Simulation summary

Al2GaInN4 in P-42m, +1% uniaxial strain parallel to [100] by HSE06@PBE => theoretical Eg^dir 2.882 eV
AlGaIn2O6 in P-6m2, +2% (0001) biaxial strain by PBE+D3 => theoretical Eg^dir 1.799 eV
SnSi5 in P3m1 by r²SCAN => theoretical Eg^dir 0.700 eV
MoWS2Se2 in P3m1, +3% (0001) biaxial strain by HSE06@PBE => theoretical Eg^dir 1.776 eV; vs observed: MoWS2Se2 (alloy, P63/mmc): optical gap = 1.74 eV (nanostructure, UV-Vis absorbance)
In5Al2GaSe8 in C2, on the lattice of In5Al2GaTe8 by PBE0 => theoretical Eg^dir 1.815 eV
β-Y2Si2O7 in C2/m, +1.6% uniaxial strain along [001], other dimensions held by HSE06@PBE => theoretical Eg^dir 6.554 eV
half-Heusler PdScSb, +2.25% (110) biaxial strain by GGA-PBEsol (remark: doubtful: the gap is so narrow that the bands may be crossed or inverted) => theoretical Eg^dir 0.991 eV
AuAgO in Cmme by PBE0@PBE => theoretical Eg^dir 2.369 eV